{"formula": "In36OsTe18Se17", "sg": "No. 156", "xc": "r²SCAN+rVV10", "bulk modulus [GPa]": 31}
{"formula": "inverse trirutile Cr2WO6", "sg": "P42/mnm", "case": "(001) surface, on: cation", "xc": "r²SCAN+U", "adsorption energy of CO on a metal or metalloid ion [eV]": -0.79, "adsorption energy of H2O on a metal or metalloid ion [eV]": -1.45, "adsorption energy of CO on a metal or metalloid ion less that of H2O [eV]": 0.66}
{"formula": "C15 HfFe2(311) surface", "xc": "r2SCAN", "remark": "on (311), N next to Hf, H to Fe", "energy of NH3's fragments side by side in r2SCAN [eV]": -2.34}
{"formula": "cobalt gallium germanide Co3Ga2Ge", "sg": "No. 65", "xc": "r2SCAN", "elongation of the equilibrium shape": 1.04, "flatness of the equilibrium shape": 1.01, "mean surface energy of the equilibrium shape [J/m²]": 1.356, "formation energy of a 5 nm particle [eV per atom]": 0.026, "sphericity of the equilibrium shape": 0.91}
{"formula": "Li2MgSnSe4", "sg": "I-4", "xc": "HSE06", "calculated band gap [eV]": 2.81, "observed": "Li2MgSnSe4 (orthorhombic diamond-like, Pmn21): band gap = 2.62 eV (powder, 300 K, UV-vis-NIR diffuse reflectance)"}
{"formula": "LaPS", "sg": "No. 62", "xc": "r²SCAN+rVV10", "bulk modulus [GPa]": 77}
{"formula": "lutetium osmium boride LuOsB2", "sg": "No. 62", "case": "(201) surface plane", "xc": "r2SCAN", "surface energy [J/m2]": 2.49}
{"formula": "zirconium tin silicide Zr4SnSi7", "sg": "No. 2", "xc": "r2SCAN", "shear modulus [GPa]": 87, "Young's modulus [GPa]": 211}